Calculations on tetragonal ordered CdSe0.25Te0.75 (space group P-4m2) with PET-MAD-S 1.6 (machine-learned potential) yield a Tr(κ_L)/3 at 300 K of 4.157 W/(m K), a phonon thermal conductivity perpendicular to the c-axis at 300 K of 4.230 W/(m K), a κ_L along the c axis at 300 K of 4.012 W/(m K) and a κ_l,avg (300 K, no isotope scattering) of 4.221 W/(m K).
Calculations on rhombohedral NaLiCo2O4 (space group R-3m) (1 + 1 superlattice) with DFT-r2SCAN yield a Tr(κ_L)/3 at 300 K of 27.06 W/(m K), a phonon thermal conductivity perpendicular to the c-axis at 300 K of 37.03 W/(m K) and a κ_l,avg (300 K, no isotope scattering) of 27.39 W/(m K).
Calculations on β-Si3N4 with PET-OMat-S (machine-learned potential) yield a Tr(κ_L)/3 at 300 K of 150.7 W/(m K), a phonon thermal conductivity perpendicular to the c-axis at 300 K of 105.8 W/(m K), a κ_L along the c axis at 300 K of 240.4 W/(m K) and a κ_l,avg (300 K, no isotope scattering) of 157.3 W/(m K). Measurements on it find a thermal conductivity of 29 W/(m K) (ceramic, hot-pressed sintered body), a thermal conductivity of 69 W/(m K) (in the basal plane, 300 K) and a thermal conductivity of 180 W/(m K) (along c, 300 K).
Calculations on zincblende ZnS with DFT-r2SCAN yield a Tr(κ_L)/3 at 300 K of 34.81 W/(m K) and a κ_l,avg (300 K, no isotope scattering) of 39.62 W/(m K). Measurements on it find a thermal conductivity of 27 W/(m K) (m-ZnS grade).
Calculations on NaCl-type MgSe (+1.8% shear strain between [110] and [001]) with DFT-PBEsol yield a Tr(κ_L)/3 at 300 K of 11.14 W/(m K) and a κ_l,avg (300 K, no isotope scattering) of 11.47 W/(m K).
With PET-MAD-S 1.6+D3(BJ) (machine-learned potential), we obtain for t-Se (+2% uniaxial strain along [0001]) a Tr(κ_L)/3 at 300 K of 1.742 W/(m K), a phonon thermal conductivity perpendicular to the c-axis at 300 K of 0.620 W/(m K), a κ_L along the c axis at 300 K of 3.986 W/(m K) and a κ_l,avg (300 K, no isotope scattering) of 1.766 W/(m K). In experiments on unstrained Se (A8, P3121), the thermal conductivity is 4.52 W/(m K) (along c). In experiments on unstrained Se (P3121), the thermal conductivity is 2 W/(m K) (298 K). In experiments on unstrained Se (P3221), the thermal conductivity is 1.3 W/(m K) (in the basal plane, 300 K, recommended value from a compilation of measurements).
With DFT-PBEsol, we obtain for cubic HgTe (space group F-43m) (remark: doubtful) a Tr(κ_L)/3 at 300 K of 2.412 W/(m K) and a κ_l,avg (300 K, no isotope scattering) of 2.423 W/(m K). In experiments on HgTe (F-43m), the thermal conductivity is 2 W/(m K) (298 K, undoped).
Calculations on Ag2AlGaO4 (space group P-6m2) (2 + 2 superlattice) with DFT-r2SCAN yield a Tr(κ_L)/3 at 300 K of 26.90 W/(m K), a phonon thermal conductivity perpendicular to the c-axis at 300 K of 28.65 W/(m K), a κ_L along the c axis at 300 K of 23.39 W/(m K) and a κ_l,avg (300 K, no isotope scattering) of 27.30 W/(m K).